Calculated properties

Calculations on LiSr4B3N6 [Im-3m] with HSE06 yield a unit cell dimension a of 7.450 Å, a theoretical density of 3.806 g/cm³, a mean distance to the closest neighbouring atom of 1.798 Å and an average distance from Sr to its 6 nearest neighbors of 2.686 Å. In the lab, it shows a = 7.456 Å (X-ray diffraction) and a density of 3.797 g/cm³ (cubic, X-ray density).
With r²SCAN+rVV10, we obtain for Pb3SnS4 [Amm2] a unit cell dimension a of 8.416 Å, a b of 4.116 Å and a lattice constant c of 11.71 Å.
With r2SCAN, we obtain for As at the Si position (As_Si) (site 1 of 5) in VMo4Si10 [I4/mmm] (with 5% arsenic) a unit cell dimension a of 3.196 Å, a lattice constant c of 39.07 Å, a mean distance between the dopant and its 10 nearest neighbours of 2.614 Å and a relative change in volume per atom of 0.723 %.
With HSE06, we obtain for S substituting for Br (site 2 of 2) in ScTl2InBr6 [R3] (1 in 18) a unit cell dimension a of 7.886 Å, a lattice constant c of 20.11 Å and a relative change in volume per atom of -4.093 %.
With r2SCAN, we obtain for Cd3ZnS3Se [Cm] a unit cell dimension a of 15.28 Å, a b of 4.093 Å and a lattice constant c of 7.131 Å.
Calculations on TiNbSb [P4/nmm] with r2SCAN yield a unit cell dimension a of 3.559 Å, a lattice constant c of 8.835 Å, a theoretical density of 7.791 g/cm³, a mean distance to the closest neighbouring atom of 2.871 Å and a shortest nearest-neighbor distance of 2.864 Å.
Calculations on Mg3In [P63/mmc] with r2SCAN yield a unit cell dimension a of 6.264 Å and a lattice constant c of 5.234 Å.
Calculations on Ti3Zn2Ga [Cmmm] with r2SCAN yield a unit cell dimension a of 4.005 Å, a b of 12.02 Å, a lattice constant c of 3.806 Å, a theoretical density of 6.237 g/cm³, a mean distance to the closest neighbouring atom of 2.753 Å and a shortest nearest-neighbor distance of 2.749 Å.